Formula & Symmetry & System & Theory & Volume [Å³ per atom] & lab value \\
\hline
YNaO$_{2}$ & P6$_{3}$/mmc & [11$\bar{2}$0] axis strained uniaxially by -1% & DFT (PBEsol) & 13.8 & unstrained YNaO2 (C2/c): volume 13.62 Å³/atom (diffraction) \\